Calculated properties

fcc copper, under uniaxial strain of +1% in the [111] direction | PBEsol | average volume per atom 11.4 Å³/atom [experiment: unstrained Cu (Fm-3m): volume 11.83 Å³/atom (diffraction)]
orthorhombic Ti$_{2}$W$_{3}$ (Fmmm) | EAM (force field) | average volume per atom 16.6 Å³/atom
orthorhombic sodium sulphate (Cmcm) | PBE | average volume per atom 13.1 Å³/atom [experiment: volume 12.57 Å³/atom (diffraction)]
rhombohedral Hf$_{2}$Ti$_{3}$CN$_{4}$ (R$\bar{3}$m) | r2SCAN | average volume per atom 10.5 Å³/atom